At the GGA-PBE level, rhombohedral CaLu2Ni2In7 [R-3m] shows an average volume per atom of 23.0 Å3/atom.

At the r2SCAN meta-GGA level, rhombohedral NbVCSi [R3m] shows an average volume per atom of 12.9 Å3/atom.

At the GGA-PBEsol level, cubic strontium tin oxide (at 8 GPa) shows an average volume per atom of 12.8 Å3/atom. Measurements on SrSnO3 (Pnma) at ambient pressure find a volume of 13.13 Å³/atom (diffraction).

At the PET-MAD-S 1.6 (machine-learned potential) level, monoclinic CuGaW2O8 [C2/c] (-2% biaxial strain in the (100) plane) shows an average volume per atom of 10.5 Å3/atom.

According to rev-vdW-DF2, PbSb2Te4 [R-3m] has an average volume per atom of 33.2 Å3/atom.

At the PBEsol+U level, rhombohedral ordered Sn0.25Si0.75O2 [R3m] shows an average volume per atom of 19.9 Å3/atom.

At the GGA-PBE level, Mn2GaAl2Ge [P4mm] shows an average volume per atom of 15.1 Å3/atom.

According to PET-OMat-S+D3(BJ) (machine-learned potential), tetragonal Cd6ZnS7 [I-4m2] (-1% biaxial strain in the (110) plane) has an average volume per atom of 24.2 Å3/atom.

According to PET-OMAD-S (machine-learned potential), RuCoAl2 [P21] (-1.5% biaxial strain in the (100) plane) has an average volume per atom of 12.5 Å3/atom.

According to PET-OMat-S (machine-learned potential), HfWTi3C5 [R3m] (-1.5% biaxial strain in the (0001) plane) has an average volume per atom of 10.5 Å3/atom.

According to r2SCAN meta-GGA, delta′-niobium mononitride (+2% biaxial strain in the (0001) plane) has an average volume per atom of 11.0 Å3/atom. As measured, unstrained NbN (P63/mmc) has a volume of 10.55 Å³/atom (diffraction).

According to PBE+U, MnWO4 [P2/c] has an average volume per atom of 12.2 Å3/atom. When it is measured, the volume is 11.50 Å³/atom (diffraction).

At the PET-OMat-S (machine-learned potential) level, orthorhombic RuCoPtSi6 [Imm2] shows an average volume per atom of 14.5 Å3/atom.

According to GFN1-xTB (tight binding), hexagonal Mo3TaS8 [P-6m2] (remark: doubtful: it relaxed to a cell whose proportions differ from the given one's by over 8%) has an average volume per atom of 17.7 Å3/atom.

According to PET-MAD-S 1.6 (machine-learned potential), rhombohedral BaSrF2Cl2 [R-3m] has an average volume per atom of 25.6 Å3/atom.

At the MACE-MPA-0 (machine-learned potential) level, rhombohedral CaLa2FeO6 [R-3] shows an average volume per atom of 13.6 Å3/atom.

According to r2SCAN meta-GGA, InBSb2 [R3m] has an average volume per atom of 26.3 Å3/atom.

At the rev-vdW-DF2 level, monoclinic Sn7ZnO8 [Cm] (-2% uniaxial strain along [100]) shows an average volume per atom of 16.9 Å3/atom.

According to GGA-PBEsol, hexagonal NiCu [P-6m2] has an average volume per atom of 10.8 Å3/atom.

According to revPBE+D3(BJ), rhombohedral Cs2FI [R-3m] has an average volume per atom of 41.4 Å3/atom.

At the MACE-MPA-0 (machine-learned potential) level, cubic manganese metal (Mn) [Fm-3m] (started as Fmmm) shows an average volume per atom of 11.3 Å3/atom. In the lab, Mn (I-43m) shows a volume of 12.21 Å³/atom (298 K, diffraction).

According to DFT-LDA, hexagonal MnRh3B2C2 [P-6m2] (-1.2% uniaxial strain along [0001]) has an average volume per atom of 9.3 Å3/atom.

At the GGA-PBE level, tetragonal BaCa2Sn3O9 [P4/mmm] shows an average volume per atom of 13.7 Å3/atom.

At the GGA-PBE level, Zn2SeTe [P3m1] (-1.2% uniaxial strain along [0001]) shows an average volume per atom of 26.4 Å3/atom.